DFT results

triclinic Ca3HgZn2Al10Te20 in No. 1; DFT (r2SCAN); volumetric mass density 4.71 g/cm^3; cohesive energy 3.27 eV/atom
trigonal Cu23O12 in No. 164; hybrid DFT (HSE06); volume per atom 13.3 A^3/atom
hexagonal LiSr2BiTe in No. 194; hybrid DFT (HSE06); computed minimum vertical gap between the valence and conduction bands 2.08 eV; computed electronic band gap E_g with SOC included 0.92 eV
tetragonal LaVO4 (lanthanum vanadate) in No. 88, point defect H_i; the study of a defect (r2SCAN, against HSE06's band edges); defect formation energy at mid-gap under the most favorable growth conditions 0.46 eV
monoclinic Zn3Ga6SnGe2As3P9 in No. 8; DFT-PBEsol; volume per atom 20.9 A^3/atom
monoclinic NaSr6O6(O2) in No. 11; DFT (r2SCAN); volume per atom 16.4 A^3/atom
tetragonal Cu2CdSiSe4 in No. 121; DFT (r2SCAN); volumetric mass density 5.41 g/cm^3; energy above the lowest-energy combination of other phases -2 meV atom⁻¹; cohesive energy 3.43 eV/atom
lambda-tantalum pentoxide in No. 55; DFT (r2SCAN); volume per atom 12.3 A^3/atom; vs measured: Ta2O5 (Pmmm): volume 12.73 Å³/atom (diffraction)
G-phase Zr6Pd16Si7; DFT (r2SCAN); incompressibility 188 GPa
monoclinic PdAl4F15 in No. 15; DFT (r2SCAN); E_f -3.37 eV/atom
cubic ordered NiGa0.75Al0.25 in No. 229; DFT-PBEsol; modulus of rigidity (G) 55 GPa; Young modulus 149 GPa
orthorhombic Li2ZnSiSe2S2 in No. 31, point defect P_S; the study of a defect (r2SCAN, against HSE06's band edges); defect formation energy at mid-gap under the most favorable growth conditions 1.45 eV
monoclinic YMnFeO4 in No. 14; DFT (r2SCAN); net spin moment 0.00 μB/atom
BaLaBiZnO6 in Pc, (111) surface; DFT (r2SCAN); surface energy σ 1.04 J/m²
orthorhombic Hf3Ta2Si6S in No. 59; DFT (r2SCAN); volumetric mass density 9.51 g/cm^3; energy above the lowest-energy combination of other phases 98 meV atom⁻¹; cohesive energy 6.22 eV/atom; total density of states (TDOS) at E_F 0.33 per eV per atom
monoclinic Hg2ZnTe3 in No. 9; the study of doping limits (r2SCAN+rVV10, against HSE06's band edges); n-type dopability limit below the conduction-band minimum (CBM) -0.21 eV; p-type doping limit above the VBM -0.48 eV
monoclinic Fe3Ir2 in No. 12; DFT (r2SCAN); volume per atom 13.0 A^3/atom
hexagonal Ta3CuC2 in No. 194; DFT (r2SCAN); volume per atom 12.9 A^3/atom
tetragonal SmMgGe in No. 129; DFT (r2SCAN); volume per atom 23.0 A^3/atom
CsCl-type CaPd in Pm-3m; DFT (r2SCAN); net spin moment 0.00 μB/atom
monoclinic HgAl4(001) surface in No. 11; the study of adsorption in HSE06 (starting from r2SCAN's structures); E_ad of O using HSE06 2.78 eV
tetragonal GeAs2Se4(111) surface in No. 84; r2SCAN+rVV10; surface energy σ 0.36 J/m²
Mo2Sb2O11 in P-1; DFT (r2SCAN); net spin moment 0.00 μB/atom
hexagonal ZrIrAl in No. 189; hybrid DFT (HSE06); computed E_gap 0.00 eV